* In2Ga4PAs5 (Cm), Al substituting for In (Al(In)) (next to 2 As and 2 P), 1-in-6 replacement: HSE06 theoretical max. energy gap near E_F 1.209 eV, theoretical HOMO-LUMO energy gap ΔE_HL 1.209 eV
* In4Ga2TeSe5 (P3m1): r²SCAN theoretical max. energy gap near E_F 0.634 eV, theoretical HOMO-LUMO energy gap ΔE_HL 0.634 eV
* Zn3S2Te (Imm2), neutral vacancy on the Zn sublattice (V(Zn)) (next to 2 S and 2 Te), supercell size: 30 atoms: HSEsol theoretical max. energy gap near E_F 1.600 eV, theoretical HOMO-LUMO energy gap ΔE_HL 1.600 eV
* double perovskite NaLa2RuO6: HSE06 (remark: not the ground state) theoretical max. energy gap near E_F 2.479 eV, theoretical HOMO-LUMO energy gap ΔE_HL 2.479 eV, maximum spin magnetic moment on a single atom 1.844 Bohr magnetons [experimental value: ordered moment = 1.87 μB (monoclinic double perovskite, for Ru, 4 K, neutron powder diffraction)]
* In2Ga5Sb7 (P1): HSE06 theoretical max. energy gap near E_F 0.635 eV, theoretical HOMO-LUMO energy gap ΔE_HL 0.635 eV
* WMoSe3Te (Pmm2): r2SCAN-L theoretical max. energy gap near E_F 0.742 eV, theoretical HOMO-LUMO energy gap ΔE_HL 0.742 eV
* La2PoH4 (R-3m): TASK theoretical max. energy gap near E_F 2.436 eV, theoretical HOMO-LUMO energy gap ΔE_HL 2.436 eV
* KCrS2O8 (P-3), Se substituting for S (Se(S)), 1-in-6 replacement: PBEsol theoretical max. energy gap near E_F 1.884 eV, theoretical HOMO-LUMO energy gap ΔE_HL 1.884 eV
* K2B2Se7 (P-1), neutral B antisite on the Se site (B(Se)) (site 3 of 4), supercell size: 44 atoms: PBEsol theoretical max. energy gap near E_F 0.835 eV, theoretical HOMO-LUMO energy gap ΔE_HL 0.835 eV
* InNH5OF4 (P-1), neutral vacancy on the F sublattice (V(F)) (site 1 of 4), supercell size: 24 atoms: HSE06 theoretical max. energy gap near E_F 3.732 eV, theoretical HOMO-LUMO energy gap ΔE_HL 1.145 eV, net spin magnetic moment per cell 1 Bohr magnetons, maximum spin magnetic moment on a single atom 0.394 Bohr magnetons
* Ca4Hf4O11 (Pm), Y substituting for Hf (Y(Hf)) (6-fold site), 1-in-8 replacement: r²SCAN theoretical max. energy gap near E_F 2.388 eV, theoretical HOMO-LUMO energy gap ΔE_HL 0.796 eV
* LiZrRhSn (F-43m): TASK theoretical max. energy gap near E_F 1.692 eV, theoretical HOMO-LUMO energy gap ΔE_HL 1.692 eV
* Ga5Al3Sb8 (Cmm2), neutral Al antisite on the Ga site (Al(Ga)) (site 1 of 4), supercell size: 32 atoms: HSE06 theoretical max. energy gap near E_F 1.200 eV, theoretical HOMO-LUMO energy gap ΔE_HL 1.200 eV
* Na3NiF6 (P21/c), Cl substituting for F (site 2 of 3), 1 in 24: HSE06 theoretical max. energy gap near E_F 2.913 eV, theoretical HOMO-LUMO energy gap ΔE_HL 2.913 eV, net spin magnetic moment per cell 4 Bohr magnetons, maximum spin magnetic moment on a single atom 0.885 Bohr magnetons
* SrIn2O4 (Fd-3m), S substituting for O, 1 in 16: SCAN+rVV10 theoretical max. energy gap near E_F 1.909 eV, theoretical HOMO-LUMO energy gap ΔE_HL 1.909 eV [experimental value: undoped SrIn2O4 (tunnel structure, Pnma): band gap = 3.6 eV]
* La2S2Po (P-3m1): HSE06 theoretical max. energy gap near E_F 2.366 eV, theoretical HOMO-LUMO energy gap ΔE_HL 2.366 eV
* tetragonal LaVO4 (I41/amd): HSE12 theoretical max. energy gap near E_F 5.198 eV, theoretical HOMO-LUMO energy gap ΔE_HL 5.198 eV [experimental value: LaVO4 (monoclinic monazite, P21/c): band gap = 3.5 eV (powder)]
* In3Al4P2As5 (Cm), neutral Al vacancy (site 1 of 4), 42-atom cell: HSE12 (remark: doubtful) theoretical max. energy gap near E_F 1.184 eV, net spin magnetic moment per cell 3 Bohr magnetons, maximum spin magnetic moment on a single atom 0.289 Bohr magnetons
* RbTlI2 (R3m), Cd substituting for Tl (Cd(Tl)), 1-in-7 replacement: HSE06 theoretical max. energy gap near E_F 1.653 eV, theoretical HOMO-LUMO energy gap ΔE_HL 1.026 eV, net spin magnetic moment per cell 1 Bohr magnetons, maximum spin magnetic moment on a single atom 0.545 Bohr magnetons
* NiB2O4 (C2/c), Br substituting for O (Br(O)) (site 1 of 2), doped with 3.12% bromine: optB88-vdW (remark: not the ground state) theoretical max. energy gap near E_F 0.677 eV, theoretical HOMO-LUMO energy gap ΔE_HL 0.019 eV
* Al2B5N7 (C2), P substituting for N (P(N)) (site 1 of 4), doped with 3.57% phosphorus: vdW-DF-cx theoretical max. energy gap near E_F 2.867 eV, theoretical HOMO-LUMO energy gap ΔE_HL 2.867 eV
* Mg3ZnO4 (Imm2), Al substituting for Zn, 1 in 8: r2SCAN+D3(BJ)-ATM+SOC theoretical max. energy gap near E_F 3.086 eV, theoretical HOMO-LUMO energy gap ΔE_HL 0.000 eV
* lithium niobite (LiNbO2), Al substituting for Li (Al(Li)), 1-in-8 replacement: HSE06 theoretical max. energy gap near E_F 1.827 eV, theoretical HOMO-LUMO energy gap ΔE_HL 0.000 eV
* Rb2Ti6O13 (C2/m), neutral vacancy on the O sublattice (V(O)) (site 6 of 7), supercell size: 42 atoms: PBEsol theoretical max. energy gap near E_F 2.170 eV, theoretical HOMO-LUMO energy gap ΔE_HL 0.499 eV